CaGa2SiN4 in I-42m, (100) surface, film thickness 7.4 Å / HISS+SOC / ionisation energy 6.45 eV
Sb2SSeTe in C2/m, freestanding sheet, 2-layer stack / r²SCAN+D3(BJ) / ionisation energy 5.00 eV
TiGeTe6 in C2/m, sheet, 1 layer / HSE06+D3(BJ) / ionisation energy 5.00 eV
GeTe2 in I-42d, (110) surface, film thickness 10.3 Å / HSE12 / ionisation energy 5.59 eV
BaAu2GeTe4 in I222, (010) surface, film thickness 11.9 Å / PBEsol+D3(BJ) / ionisation energy 5.35 eV
ordered Sn0.5Ge0.5Se in P21/m, freestanding sheet, 1 monolayer / HISS / ionisation energy 5.07 eV
Zn3SeTe2 in Cc, (010) surface, 12.6 Å film / r²SCAN / ionisation energy 5.51 eV
InMnVF6 in P312, (11-20) surface, film thickness 5.5 Å / HISS / ionisation energy 6.93 eV
orthorhombic Sb2Se3 in Pnma, sheet, 2 layers / rev-vdW-DF2 / ionisation energy 5.21 eV; vs observed: Sb2Se3 (orthorhombic, Pbnm setting, Pnma): ionisation energy = 5.13 eV ((100) face, XPS valence band edge and secondary electron cut-off)
ordered Cd0.6Zn0.4Te in Cm, (010) surface, film thickness 6.7 Å / HSE / ionisation energy 5.74 eV
YbBr2 in Pnnm, (110) surface, 9.3 Å film / r²SCAN (remark: doubtful: two programs disagree under PBEsol; 4f levels left out) / ionisation energy 7.64 eV
BeTl2SiTe4, (100)-oriented slab, ~8 Å thick, indexed on the ordered crystal's axes / HISS / ionisation energy 5.94 eV